orthorhombic NaBF4 was studied in vdW-DF-cx, where its volume equals 13 Å^3/atom. In experiments on it, the volume is 12.11 Å³/atom (diffraction). D019 Sc3In was studied in r2SCAN+rVV10, where its volume equals 23 Å^3/atom. In experiments on Sc3In (P63/mmc), the volume is 23.13 Å³/atom (diffraction). Within BLYP, Li2Pd3B in No. 212 is found to have a volume of 14 Å^3/atom. Experimentally, it has a volume of 12.83 Å³/atom (diffraction). CsCl-type RuGa was studied in GGA-PBEsol, where its volume equals 13 Å^3/atom. Experimentally, it has a volume of 13.64 Å³/atom (diffraction).